Computed values

At the PBE0 level, NbIr in P4/mmm shows an isotropic modulus of rigidity of 111 GPa, a Young's modulus (isotropic average) of 295 GPa, an isotropic Poisson's ratio of 0.331, a stiffness matrix element C11 of 481 GPa, a stiffness matrix element C12 of 178 GPa and a stiffness matrix element C13 of 197 GPa. Experimentally, NbIr (P4/mmm) has a Young's modulus of 268 GPa (L1_0).
At the optB88-vdW level, scheelite-type hafnium germanate shows an isotropic modulus of rigidity of 96.8 GPa, a Young's modulus (isotropic average) of 254 GPa, an isotropic Poisson's ratio of 0.312, a stiffness matrix element C11 of 415 GPa, a stiffness matrix element C12 of 171 GPa and a stiffness matrix element C13 of 136 GPa.
At the revPBE+D3 level, BeTe in F-43m shows an isotropic modulus of rigidity of 43.5 GPa, a Young's modulus (isotropic average) of 106 GPa, an isotropic Poisson's ratio of 0.221, a stiffness matrix element C11 of 104 GPa, a stiffness matrix element C12 of 43.2 GPa and a stiffness matrix element C13 of 43.2 GPa. In experiments on BeTe (F-43m), the C11 is 89 GPa (film, Raman frequencies of folded acoustic phonons).
At the vdW-DF2 level, rhombohedral boron carbide in R3̄m, No. 166 shows an isotropic modulus of rigidity of 187 GPa, a Young's modulus (isotropic average) of 434 GPa, an isotropic Poisson's ratio of 0.162, a stiffness matrix element C11 of 491 GPa, a stiffness matrix element C12 of 86.3 GPa and a stiffness matrix element C13 of 63.8 GPa. As measured, it has a shear modulus of 187 GPa (ceramic), a Young's modulus of 448 GPa (ceramic, hot pressed) and a Poisson's ratio of 0.18 (ceramic, hot-pressed, 99.5% dense).
According to rev-vdW-DF2, Gd₃Ga₅O₁₂ garnet has an isotropic modulus of rigidity of 79.2 GPa, a Young's modulus (isotropic average) of 204 GPa, an isotropic Poisson's ratio of 0.287, a stiffness matrix element C11 of 260 GPa, a stiffness matrix element C12 of 110 GPa and a stiffness matrix element C13 of 110 GPa. When it is measured, the shear modulus is 88.3 GPa (garnet, 298 K, Hill average of single-crystal stiffnesses), the Young's modulus is 226.2 GPa (garnet, 298 K, Hill average of single-crystal stiffnesses), the Poisson's ratio is 0.28 (garnet, single crystal), the C11 is 285.9 GPa (garnet, single crystal, 293 K, sample labelled [110]) and the C12 is 116 GPa (garnet).